Calculated properties

PbCdSTe in No. 123, P = 0.5 GPa; PBE; lattice constant a 4.399 Å; lattice constant c 5.857 Å; density 7.022 g/cm³; mean distance to the nearest neighbour 2.929 Å; shortest distance from Cd to its first shell of neighbours 2.929 Å; longest distance from Cd to its first shell of neighbours 3.110 Å
AgInSe2 in No. 140; CHGNet 0.3.0 (machine-learned potential); volume 24 Å³ per atom [experiment: AgInSe2 (I-42d): volume = 27.27 Å³/atom (diffraction)]
Cu4In3ScO8 in No. 12; MACE-MPA-0+D3(BJ) (machine-learned potential); lowest optical phonon at the zone centre (negative if imaginary) 57.09 cm⁻¹
Ta2O5 in No. 25; PBE; calculated smallest direct gap 2.657 eV [experiment: Ta2O5 (Amm2): band gap = 4.0 eV (powder, diffuse reflectance)]
Mg3ZnS2Se2 in I4/mmm, +2.25% uniaxial strain along [100], other dimensions held; PBE (remark: doubtful: the gap is so narrow that the bands may be inverted); mean electron mass 0.25 electron masses
IrPd2NiSi2 in No. 156; PET-OMat-S (machine-learned potential); energy of formation -0.5 eV per atom
Ag2Hg in No. 194; PET-OMAD-S (machine-learned potential) (remark: without LO-TO splitting); top optical phonon 151 cm⁻¹
Ti3Nb2Ru5 in No. 10, [100] axis strained uniaxially by -0.8%; MACE-MPA-0 (machine-learned potential); energy relative to the unstrained cell 0.616 meV/atom; uniaxial stress, positive in tension -1.622 GPa
Ge3C in No. 115; r2SCAN; elastic Debye temperature 473.7 K
CoPtAl2 in No. 123, biaxially strained by +1% in the (001) plane; PBE; net moment 0.2 μB per atom
FeCoNiPt in No. 123; EAM (force field); volume 12 Å³ per atom
BaSrTi2O6 in P4/mmm, +1.2% uniaxial strain along [100]; rigid-ion Morse (force field); energy relative to the unstrained cell 1.316 meV/atom; uniaxial stress, positive in tension 2.820 GPa
Cd2SnGeO6 in No. 146; PBE (remark: doubtful); hole mass (harmonic mean over directions) 2.054 m_e
ZnSiN2 in No. 156; PBEsol; bulk modulus 184 GPa
K4PtNi in No. 166, uniaxial [1-100] strain of +2%, laterally clamped; PBEsol; mean distance to the nearest neighbour 3.243 Å; shortest distance from Ni to its first shell of neighbours 3.311 Å; longest distance from Ni to its first shell of neighbours 3.377 Å
AuGaSn2O6 in No. 146; PBEsol; density 8.327 g/cm³; mean distance to the nearest neighbour 2.051 Å; lattice constant a 5.437 Å; lattice constant c 14.02 Å; mean distance from the Au site to its 3 nearest neighbours 2.228 Å